Calculated properties

- CuInP$_4$Sn$_2$ (I$\bar{4}$): PET-MAD-S 1.6 (machine-learned potential) formation energy per atom -0.18 eV/atom
- hexagonal-diamond germanium, -1% uniaxial strain along [11-20]: PET-MAD-S 1.6 (machine-learned potential) (remark: without LO-TO splitting) highest-frequency Γ mode without LO–TO splitting 292 1/cm [experimental value: unstrained Ge (4-layer polytype, P63/mmc): highest zone-centre phonon = 299 cm⁻¹ (powder, Raman)]